thallium hexafluorosilicate (Tl$_{2}$SiF$_{6}$) (space group Fm$\bar{3}$m) / AFQMC on the volume (against r2SCAN+rVV10) / AFQMC volume correction: 4.7 %
Cu3 Ta1 (space group P4/mmm) / GGA-PBEsol / formation enthalpy: 0.05 eV atom⁻¹
B2 Mg3 (space group R$\bar{3}$m) / r2SCAN+rVV10 / bulk elastic modulus: 79 GPa
Ge1 O6 Ti2 (space group Pnnm) / r²SCAN (remark: without LO-TO splitting) / ω$_{max}$(Γ): 830 cm-1
Bi1 K1 O6 Ti1 V1 (space group Pma2) / r²SCAN / elastic shear modulus: 41 GPa / tensile modulus: 101 GPa
Ba2Hg6ZrTi7O24 (space group R3) / r2SCANh / formation enthalpy: -2.46 eV atom⁻¹
Fe3 Rb1 Te3 (space group P2$_{1}$/m) / r²SCAN / net spin moment: 1.39 μB/atom
Se1 Te2 Zn3 (space group Cc), (101) slab / r2SCAN+rVV10 / γ$_{surf}$: 0.46 J m-2
SnMoO2S2 (space group P3m1), (11-20) surface / r2SCAN+rVV10 / γ$_{surf}$: 1.99 J m-2
Sr2PtAs2 (space group Cmc21), temperature: 600, bands: hse06, carriers: holes, doping: 19 / strained cells' stresses (r2SCAN+rVV10) / longitudinal elastic modulus (AMSET input): 102 GPa
Bi1 O4 Sc1 (space group Cmmm) / r²SCAN / net spin moment: 0.00 μB/atom
antimony trifluoride (SbF$_{3}$) (space group Pm$\bar{3}$m) / r²SCAN / ρ: 3.49 g/cm^3 / cohesive energy per atom: 3.60 eV atom⁻¹ [lab value: SbF3 (Ama2): cohesive energy 3.66 eV per atom (heats of formation); SbF3 (orthorhombic, Ama2): density 4.379 g/cm³ (294 K)]
Ag1 Cs2 Ta1 Te4 (space group P$\bar{1}$) / r2SCAN+rVV10 / bulk elastic modulus: 17 GPa
N1 Nb9 O8 (space group P4/mmm) / r²SCAN / ρ: 7.21 g/cm^3 / E$_{compound}$ − E$_{competing}$ phases: 31 meV atom⁻¹ / cohesive energy per atom: 6.84 eV atom⁻¹ / total DOS at the Fermi energy: 0.35 per eV per atom
B2 Mn1 O6 Zr1 (space group R$\bar{3}$), temperature: 300 / Boltzmann equation in r2SCAN+U (remark: without scattering by spins) / Tr(κ$_{ph}$)/3 at room temperature from the phonon Boltzmann equation at the r2SCAN+U level: 6.73 W/m·K / r2SCAN+U phonon thermal conductivity at room temperature in the direction of poorest heat conduction: 5.60 W/m·K / lattice thermal conductivity anisotropy κ$_{max}$/κ$_{min}$ at room temperature (r2SCAN+U, BTE): 1.32
Al2 N11 Zn1 Zr7 (space group Cm), wavelength: 555, thickness: 200 / r²SCAN / b*: -19 / C*: 20 / solar absorption efficiency of a flat surface: 61 % / visible light transmittance of a film 200 nm thick: 10 % / width of the hyperbolic energy window: 0.19 eV / difference in %R between polarizations (λ = 555 nm): 4 points
Al1 Nb5 Sb2 (space group I4/mcm), (001) slab / r2SCAN+rVV10 / E$_{vac}$ − E$_{F}$: 3.90 eV
HfZrB4 (space group P6/mmm), (11-24) surface / r²SCAN / E$_{vac}$ − E$_{F}$: 3.86 eV
Be1 N4 Si2 Zn1 (space group I$\bar{4}$) / r2SCAN with the gap of HSE06, with independent particles / max. principal optical refractive index extrapolated to zero photon energy: 2.09 / E$_{0}$ (Wemple-DiDomenico model): 10.4 eV
monoclinic FeNbO4 (space group P2/c) / r2SCAN+U / ρ: 5.38 g/cm^3 / E$_{compound}$ − E$_{competing}$ phases: -19 meV atom⁻¹
gallium (Ga) (space group P4$_{2}$/mnm) / r²SCAN / V/N: 22.2 Å³ per atom [lab value: Ga (Cmcm): volume 18.68 Å³/atom (257 K, diffraction)]
Mg2 N1 Pb1 (space group R$\bar{3}$m) / r²SCAN / bulk elastic modulus: 69 GPa
Al2 Mg1 N11 Zr7 (space group Cm), wavelength: 555, thickness: 200 / r2SCAN, from the optical spectrum / free-carrier plasma frequency ω$_{p}$: 2.91 eV
La2 Ni2 O5 (space group C2/c) / r2SCAN+U / maximum on-site magnetic moment: 1.62 μB / magnetic polarization J: 0.00 T / FM stabilisation energy against the most favourable competing order: -25 meV per magnetic atom
silicon dicarbide (SiC$_{2}$) (space group P4$_{2}$/mmc) / r²SCAN / ρ: 2.53 g/cm^3 / E$_{compound}$ − E$_{competing}$ phases: 588 meV atom⁻¹ / cohesive energy per atom: 6.24 eV atom⁻¹ / total DOS at the Fermi energy: 0.11 per eV per atom
Ca1 N4 Na1 (space group I4$_{1}$/amd) / GGA-PBEsol / V/N: 12.5 Å³ per atom
O12 Sr4 Ta3 V1 (space group P4/mnc), (001) slab / r²SCAN / E$_{vac}$ − E$_{F}$: 2.58 eV
B1 C1 Tc8 (space group P$\bar{6}$m2) / GGA-PBEsol / net spin moment: 0.00 μB/atom
SrZn2Sb2 (space group Pnma) / r2SCAN+rVV10 / E$_{compound}$ − E$_{competing}$ phases: 18 meV atom⁻¹
ordered Hg$_{0.25}$Cd$_{0.5}$Zn$_{0.25}$Se (space group P$\bar{4}$2m) / HSE / computed energy band gap: 1.18 eV
Ba2 Bi6 O8 Se3 (space group P$\bar{4}$m2), gap: HSE06, wavelength: 248, period: 100, width: 30, height: 150 / Meep, on r2SCAN with the gap of HSE06 / extinction ratio of the wire-grid polarizer at 248 nm: 31.4 dB / transmittance of the wire-grid polarizer at 248 nm: 44 %
La3 Li2 Se4 (space group R$\bar{3}$m) / r2SCAN+rVV10 / computed energy band gap: 0.00 eV